chalcopyrite silver aluminum disulfide was studied in PBE0, where its ΔEf equals -0.92 eV atom⁻¹.

NdVO4 (space group I41/amd) was studied in B3LYP (remark: the highest of several in any direction), where its LO(Γ) frequency equals 953 cm⁻¹.

Within PBEsol, tetragonal ZrSiO₄ (zirconium orthosilicate) (space group I4₁/amd) is found to have a clamped-ion dielectric permittivity ε(∞) of 4.20. In experiments on it, the electronic permittivity is 3.84 (zircon, above 10^12 Hz).

tetragonal Heusler Rh₂FeSn was studied in BEEF-vdW, where its spin moment at the Rh site equals 0.42 μB and its spin moment at the Fe site equals 3.21 μB.

NaBH4 (space group P42/nmc) was studied in PBE, where its bulk elastic modulus equals 19 GPa. In experiments on NaBH4 (P42/nmc), the bulk modulus is 22.2 GPa (tetragonal).

Within BEEF-vdW, rhombohedral NaBO₂ (sodium metaborate) (space group R-3c) is found to have a ΔEf of -2.29 eV atom⁻¹. Experiment gives NaBO2 (R-3c) a formation enthalpy of -977 kJ/mol (298 K).

γ′-Ni3Al (space group Pm-3m) was studied in r2SCAN, where its c33 equals 276 GPa, its c44 equals 154 GPa and its c66 equals 154 GPa. When it is measured, the C44 is 125 GPa (L1_2, single crystal, 298 K).

MnP-type iridium monosilicide (space group Pnma) was studied in r2SCAN+D3, where its ΔEf equals -0.76 eV atom⁻¹. Experimentally, IrSi (Pnma) has a formation enthalpy of -129 kJ/mol.